Calculated properties

HSE06 gives InPdMg2 in P4/mmm a calculated energy gap of 0.00 eV.
HSE03 predicts that Laves phase Cu3Mg2Si has a calculated energy gap of 0.00 eV.
PBEsol gives the (110) face of Au6PdMg in Fmmm (film thickness 9.3 Å) a calculated energy gap of 0.00 eV.
HSE06 gives the (010) face of MoZr3C2N2 in Cm (film thickness 4.8 Å) a calculated energy gap of 0.00 eV.
r2SCAN+SOC gives the (110) face of NbTa3C in C2/m (film thickness 6.3 Å) a calculated energy gap of 0.00 eV.
PBEsol gives the (0001) face of Fe3Si in P63/mmc (film thickness 8.1 Å) a calculated energy gap of 0.00 eV. Experiment gives bulk Fe3Si (Fm-3m) a band gap of 0 eV (metallic, no gap).
HISS+SOC predicts that a (100)-oriented film of ordered Ca3Ga0.5Al0.5 (approximately 13 Å in thickness, {110}-oriented in the parent tetragonal frame, cadmium in place of the outermost aluminum) has a calculated energy gap of 0.00 eV.
HISS+SOC gives the (010) face of SnK2RbSb3 in Cm (film thickness 10.8 Å) a calculated energy gap of 0.00 eV.
HISS gives the (101) face of cristobalite-type GeO2 in P41212 (film thickness 8.2 Å) a calculated energy gap of 6.29 eV. Experimentally, bulk GeO2 (rutile, P42/mnm) has a band gap of 4.68 eV.
HSEsol predicts that the (110) face of ordered ScIn0.8Ga0.2 in P4/mmm (film thickness 9.0 Å) has a calculated energy gap of 0.00 eV.
r2SCAN gives layered perovskite ZnK2F4 a calculated energy gap of 5.11 eV.
HSE06 predicts that the (100) surface of Cs2AgCuBr6 in I4/mmm (3.7 Å film) has a calculated energy gap of 1.22 eV.
HSE06 predicts that the (0001) face of ZnLi2Si in P63/mmc (film thickness 12.2 Å) has a calculated energy gap of 0.00 eV.
HSE06 gives the (100) surface of Hf8Sn in I4/mmm (9.5 Å film) a calculated energy gap of 0.00 eV.
HSE06 predicts that Ni2RhTa in P4/mmm has a calculated energy gap of 0.00 eV.
LDA predicts that Ta2O5 in C2/m has a calculated energy gap of 2.94 eV. As measured, Ta2O5 (phase not stated) has a band gap of 4.0 eV (n-type).
HSE06 predicts that the (001) surface of BaPd4Ge4 in I4/m (9.5 Å film) has a calculated energy gap of 0.00 eV.
HSE06 gives a (001)-oriented film of Au2Ba3Ge4 (film thickness ~9 Å, plane indexed on the ordered lattice, La replacing the outermost Ba atoms) a calculated energy gap of 0.00 eV.
HSEsol gives the (10-11) face of NiTaSi in R-3m (film thickness 9.9 Å) a calculated energy gap of 0.00 eV.
PBEsol gives the (010) face of Sn2Pd13 in P-1 (film thickness 11.9 Å) a calculated energy gap of 0.00 eV.
r2SCAN+SOC predicts that Ta2La3N6 in I4/mmm has a calculated energy gap of 0.00 eV.
HISS gives the (100) face of CuLa3 in Pnma (film thickness 3.5 Å) a calculated energy gap of 0.00 eV.
HSE06 predicts that ordered PbSe0.5Te0.5 in Pmn21 has a calculated energy gap of 0.97 eV. As measured, PbSe0.5Te0.5 (alloy, Fm-3m) has a band gap of 0.3 eV (300 K, optical gap).
HSE06 predicts that a (001)-oriented film of Ta3Hf2 (~9 Å thick ({433} of the parent cubic lattice), outermost Hf replaced by Zr) has a calculated energy gap of 0.00 eV.
r2SCAN+D3(BJ) gives a sheet of Hf2TaSe3Te3 in Cm (1 layer) a calculated energy gap of 0.00 eV.
SOGGA predicts that the (110) face of Zn2MgO3 in C2221 (film thickness 8.6 Å) has a calculated energy gap of 1.31 eV. Measurements on Zn2MgO3 (alloy, P63mc) find a band gap of 3.99 eV (film, optical transmission).
HSE06 gives the (001) face of AuPd3Cr in C2/c (film thickness 9.0 Å) (remark: not the ground state) a calculated energy gap of 0.00 eV.
r2SCAN gives the (110) face of La2NSeF in C2/m (film thickness 11.4 Å) a calculated energy gap of 2.33 eV.
HISS gives the (100) surface of SnGe7C2 in I-4m2 (7.4 Å film) a calculated energy gap of 0.00 eV.
r2SCAN+D3(BJ)+SOC gives the (001) surface of SnGe2 in I41/amd (9.0 Å film, hydrogen-capped) a calculated energy gap of 0.69 eV.
WC gives the (010) face of WV9 in P21/m (film thickness 4.2 Å) a calculated energy gap of 0.00 eV.
N12-SX gives NiAl8MoTi2 in P3m1 a calculated energy gap of 0.00 eV.